Computed values

ZnAg3 (Pm-3m)
functional: CHGNet 0.3.0 (machine-learned potential)
longitudinal wave velocity of the polycrystalline aggregate: 3.422 km/s
speed of sound (shear waves, polycrystal): 1.268 km/s
Debye temperature Θ_D from the average sound velocity: 166.0 K

Cd6S5Se (C2/m)
functional: CHGNet 0.3.0 (machine-learned potential)
volume per atom: 21.3 A^3/atom

V7FeAg4O16 (Pm)
functional: r²SCAN
maximum local spin moment: 4.090 μ_B

W2CrO9 (Cmmm), at the lattice parameters of W2MoO9
functional: GGA-PBEsol
DOS within ~0.4 eV of E_F: 0.260 states/eV per atom

CuNi3Zn4 (I4/mmm), +1.6% biaxial strain parallel to (001)
functional: LAK
DOS within ~0.2 eV of E_F: 0.401 states/eV per atom

LiAlTi2O6 (Pmm2), at 3 GPa
functional: DFT-LDA
harmonic average of the effective mass of holes over crystal directions: 2.291 m_e

Co2MoVP4 (P-6m2), ε_[0001] = +1.5%, uniaxial
functional: DFT-LDA
volume per atom: 12.4 A^3/atom

ordered PbS0.2Te0.8 (I4/mmm), +0.75% biaxial strain parallel to (001)
functional: PET-OMat-S (machine-learned potential)
total energy per atom referenced to zero strain: 1.176 meV per atom
direction-averaged in-plane stress σ_ip (positive for tension): 0.725 GPa

B20 MnSi, ε_[111] = -0.8%, uniaxial
functional: DFT-LDA
DOS within ~0.2 eV of E_F: 0.664 states/eV per atom
degree of spin polarisation around E_F: -40.70 %
maximum local spin moment: 1.042 μ_B
measured: unstrained MnSi (B20, P213): ordered moment 0.4 μB (for Mn, approximate, low-temperature helical phase)

zinc-blende HgSe (F-43m)
functional: PET-MAD-S 1.6 (machine-learned potential)
remark: without LO-TO splitting
ω_max(Γ): 111 cm⁻¹
measured: highest zone-centre phonon 133 cm⁻¹ (90 K, Raman scattering)

AuNiPdSn (P3m1)
functional: GGA-PBEsol
lattice parameter along the a axis: 3.990 angstrom
unit-cell parameter c: 5.132 angstrom
volumetric mass density: 11.28 g/cc
nearest-neighbor distance averaged over all atoms: 2.507 angstrom
distance from gold to the closest atom in its first coordination shell: 2.532 angstrom
maximum first-shell bond length around gold: 2.835 angstrom

Mn3Co6Al2Sb (P-3m1)
functional: GGA-PBEsol
remark: doubtful: the average over energy may be far from the value at the Fermi level itself, and can even change the other way
degree of spin polarisation around E_F: 56.33 %

ε-TaN (P-62m), +1.5% (10-10) biaxial strain, out-of-plane dimension fixed
functional: r²SCAN
computed E_gap: 0.00 eV
measured: unstrained TaN (ε, hexagonal, P-62m): band gap 0 eV (a metal, no gap)

CdZn5S5Se (P3m1), -1.6% biaxial strain parallel to (10-10)
functional: PBEsol+D3(BJ)
computed direct band gap: 1.315 eV

Cu3TeS3Cl (R3m), +1.6% biaxial strain parallel to (0001)
functional: GGA-PBE
lowest ω_opt(Γ) (< 0 if imaginary): 61.50 cm⁻¹

SrHI (P4/nmm)
functional: PBE+D3(BJ)
volume per atom: 25.2 A^3/atom
measured: volume 26.91 Å³/atom (diffraction)

ordered Hf0.25Zr0.75O2 (Amm2)
functional: r²SCAN
formation energy per atom: -3.80 eV/atom

ordered Ti0.5Hf0.5O2 (Pnc2), at the lattice parameters of SnHfO4
functional: GGA-PBEsol
remark: without LO-TO splitting
ω_max(Γ): 741 cm⁻¹

AuCuSnBi (P3m1)
functional: GGA-PBE
lowest ω_opt(Γ) (< 0 if imaginary): 67.66 cm⁻¹

AuAl2 (P-3m1)
functional: GGA-PBEsol
DOS within ~0.2 eV of E_F: 0.259 states/eV per atom
Hill shear modulus: 45.09 GPa
polycrystalline Young's modulus (Hill): 117.8 GPa
elastic stiffness coefficient c11: 119.4 GPa
elastic stiffness coefficient c12: 71.17 GPa
elastic stiffness coefficient c13: 86.06 GPa

ordered Hg0.5Zn0.5Se0.5Te0.5 (R3m), -3% biaxial strain parallel to (10-10)
functional: SevenNet-l3i5 (machine-learned potential)
remark: without LO-TO splitting
ω_max(Γ): 173 cm⁻¹

Co4GePt (P-6m2)
functional: optB86b-vdW
remark: doubtful: it includes the strain energy of another functional's geometry
formation energy per atom: 0.03 eV/atom

Sn4PtTe10 (P-3m1)
functional: PET-OMAD-S (machine-learned potential)
remark: doubtful: it includes the strain energy of another functional's geometry
formation energy per atom: -0.19 eV/atom

Ba2TiSnO6 (Pmm2), -2.4% biaxial strain parallel to (100)
functional: rigid-ion Morse (force field)
remark: doubtful
total energy per atom referenced to zero strain: 13.76 meV per atom
direction-averaged in-plane stress σ_ip (positive for tension): -7.140 GPa